First-principles data

When a zinc-blende aluminum monophosphide(110) slab [F-43m] (7.8-Å-thick slab) is calculated with PBE0@PBE, the calculated bandgap energy is 2.80 eV. When bulk AlP (F-43m) is measured, the band gap is 2.45 eV (300 K).

When a trigonal ordered Ge0.25Si0.75(11-20) slab [P3m1] (film thickness: 7.7 Å, termination: H) is calculated with LDA, the calculated bandgap energy is 1.55 eV.

When orthorhombic SnBi2S3 [Immm] is calculated with SCAN, the calculated bandgap energy is 0.00 eV.

When the (11-20) surface of WMo6 [R-3] (11.7 Å film) is calculated with PBEsol, the calculated bandgap energy is 0.00 eV.

When a trigonal ordered Ga0.5Al0.5N(11-20) slab [P3m1] (6.3-Å-thick slab) is calculated with RPBE, the calculated bandgap energy is 2.23 eV.

We ran PBE0@PBE on a sheet of InGaS2 [P-3m1] (4 layers) and found that its calculated bandgap energy is 2.66 eV.

We ran HSEsol on a trigonal CdHgSSe(11-20) slab [P3m1] (6.5-Å-thick slab) and found that its calculated bandgap energy is 2.24 eV.

When a tetragonal Ag2HgSiTe4(100) slab [I-42m] (15.5-Å-thick slab) is calculated with LDA, the calculated bandgap energy is 0.67 eV.

We ran rev-vdW-DF2 on trigonal Mg3I5Cl [P31m] and found that its calculated bandgap energy is 3.54 eV.

We ran PBE on M'-yttrium orthotantalate and found that its calculated bandgap energy is 4.04 eV. In experiments on it, the optical gap is 5.1 eV (at an unstated temperature, from absorption and luminescence, on a powder).

When an orthorhombic AlGaPAs(010) slab [Pmc2_1] (13.6-Å-thick slab) is calculated with PBEsol, the calculated bandgap energy is 0.95 eV.

We ran PBE on the (110) surface of Ti2GaAl [P4/mmm] (4.0 Å film) and found that its calculated bandgap energy is 0.00 eV.

When monoclinic Li4MgZnSiGeO8 [Pm] is calculated with HSE06, the calculated bandgap energy is 5.72 eV.

When a slab model of the (110) surface of ordered Ta0.5Nb0.5C (approximately 11 Å thick, {100} in cubic notation, with titanium replacing the outermost niobium) is calculated with PW91, the calculated bandgap energy is 0.00 eV.

When a (11-20)-oriented surface of rhombohedral BiP (bismuth monophosphide) [R3m] (12.2-Å-thick slab) is calculated with HSE06, the calculated bandgap energy is 0.48 eV.

When a monoclinic ordered Ge0.4Si0.6(001) slab [C2/m] (film thickness: 16.0 Å, termination: H) is calculated with HSE06@PBE, the calculated bandgap energy is 1.56 eV.